First-principles data

## CSiO4 in P-3m1
WC results
theoretical E_gap: 2.0 eV

## spinel Si3N4, +1.6% (001) biaxial strain, out-of-plane dimension fixed
LDA results
theoretical smallest direct gap: 3.042 eV
expt.: unstrained Si3N4 (cubic spinel, Fd-3m): band gap 4.8 eV (powder, soft X-ray absorption and emission spectroscopy)

## ordered Ge0.125Si0.875 in R3, under biaxial strain of +2.4% in the (0001) plane
PBE results
electronic density of states near the Fermi level (within about 0.2 eV): 0.098 states/eV per atom

## MnFe4 in R-3m
PBEsol results
remark: doubtful
E_form: 0.0 eV per atom